| formula | space group | case | functional | remark | result | expt. |
|---|---|---|---|---|---|---|
| orthorhombic perovskite MgGeO₃ | - | (001) in-plane biaxial strain of +1% | DFT-LDA | - | volume 9.1 Å³/atom | unstrained MgGeO3 (C2/c): volume = 10.88 Å³/atom (293 K, diffraction) |
| Ta₃NbV₂N₆ | No. 150 | (0001) in-plane biaxial strain of -1.6% | GGA-PBE | doubtful | density of states within about 0.4 eV of the Fermi level 0.210 states/eV per atom | - |
| GeSi₃O₈ | No. 12 | (100) in-plane biaxial strain of +0.5% | GGA-PBEsol | - | mean electron effective mass 0.43 m_e | - |
| VSn₃S₈ | No. 166 | - | r²SCAN | - | net magnetic moment 0.08 μB/atom | - |
| NbCo | Pm-3m | - | MACE-MPA-0 (machine-learned potential) | - | elastic constant C11 153.0 GPa; elastic constant C12 228.0 GPa; elastic constant C44 37.47 GPa | - |
| half-Heusler NiTiSb | - | - | PET-OMat-S (machine-learned potential) | - | volume 17.5 Å³/atom | volume = 16.87 Å³/atom (diffraction) |
| In₄TeSe₂S | No. 160 | - | PET-MAD-S 1.6+D3(BJ) (machine-learned potential) | - | shear modulus (Hill average) 15.38 GPa; Young's modulus (Hill average) 39.21 GPa; elastic constant C11 66.91 GPa; elastic constant C12 22.49 GPa; elastic constant C13 13.70 GPa; elastic constant C33 39.28 GPa | - |
| Na₂CuCl₃ | No. 164 | at a pressure of 12 GPa | GGA-PBEsol | - | calculated smallest direct gap 2.599 eV | - |
| Sr₂PbMgNb₂O₉ | No. 164 | at a pressure of 20 GPa | GGA-PBEsol | - | calculated band gap 3.02 eV | - |
| orthorhombic BaH₂ | - | -2.4% [100] uniaxial strain | GGA-PBEsol | - | lattice constant a 6.473 Å; lattice constant b 4.143 Å; lattice constant c 7.724 Å; density 4.468 g/cm³; mean distance to the nearest neighbour 2.623 Å; shortest distance from Ba to its first shell of neighbours 2.546 Å | BaH2 (orthorhombic cotunnite-type, Pnma): a = 6.782, b = 4.16, c = 7.843 Å (298 K, Pnma setting, neutron powder diffraction, on the paper's own axes); unstrained BaH2 (orthorhombic, Pnma): density = 4.156 g/cm³ |
| TiNb | No. 65 | (010) in-plane biaxial strain of +3% | GGA-PBEsol | - | density of states within about 0.2 eV of the Fermi level 1.844 states/eV per atom; mean Fermi velocity 3.384 10⁵ m/s; energy relative to the unstrained cell 15.99 meV/atom; mean in-plane stress, positive in tension 4.656 GPa | - |
| WO₂ | No. 136 | in the CrO₂ lattice | GGA-PBEsol | - | mean distance to the nearest neighbour 1.838 Å; mean distance from the W site to its 6 nearest neighbours 1.895 Å | - |
| Pb₄SSeTe₂ | No. 25 | (010) in-plane biaxial strain of +0.8% | GGA-PBE | doubtful | mean electron effective mass 0.14 m_e | - |
| NiFe | No. 166 | +1% [112̄0] uniaxial strain | GGA-PBE | - | net magnetic moment 1.55 μB/atom | unstrained Fe0.5Ni0.5 (alloy, Fm-3m): saturation moment per atom = 1.56 μB (single crystal, 300 K, disordered, volume magnetization) |
| Ge-I | - | - | GGA-PBEsol | - | density of states within about 0.2 eV of the Fermi level 0.018 states/eV per atom; shear modulus (Hill average) 47.49 GPa; Young's modulus (Hill average) 115.7 GPa; elastic constant C11 115.3 GPa; elastic constant C12 45.13 GPa; elastic constant C44 58.19 GPa | shear modulus = 52 GPa (diamond cubic, 300 K, square root of c44(c11-c12)/2 from single-crystal constants), Young's modulus = 131.6 GPa (isotropic aggregate from single-crystal elastic data), C11 = 128.8 GPa (300 K), C12 = 48.26 GPa (diamond, single crystal, 298 K, adiabatic), C44 = 67.1 GPa (single crystal, 298 K) |
| Mo₂GaC MAX phase | - | (0001) in-plane biaxial strain of -1.2% | PET-OMAD-S (machine-learned potential) | - | volume 12.9 Å³/atom | - |